Calculated properties

When CrSi (Pm-3m) is calculated with PET-OMat-S (machine-learned potential), the V/N is 12.1 Å3/atom. Measurements on CrSi (P213) find a volume of 12.33 Å³/atom (diffraction).
We ran r2SCAN+D3(BJ)-ATM+SOC on C12H10P2Te2 (P1) and found that its V/N is 13.5 Å3/atom.
We ran DFT (r2SCAN) on Zn3HfSnO7 (I4mm) and found that its V/N is 12.7 Å3/atom.
When PtNi4 (I4/mmm) is calculated with SevenNet-l3i5 (machine-learned potential), the V/N is 12.0 Å3/atom.
We ran DFT (r2SCAN) on Hf2Zr2N3 (R3m) and found that its V/N is 13.5 Å3/atom.
We ran hybrid DFT (HSE06) on K4TlInCl6 (C2/m) (+1% biaxial strain in the (010) plane) and found that its V/N is 33.1 Å3/atom.
When V3MnGa2C2 (P3m1) is calculated with PET-OMat-S (machine-learned potential), the V/N is 11.8 Å3/atom.
We ran DFT (PBEsol) on ZrWN2 (P-6) and found that its V/N is 11.5 Å3/atom.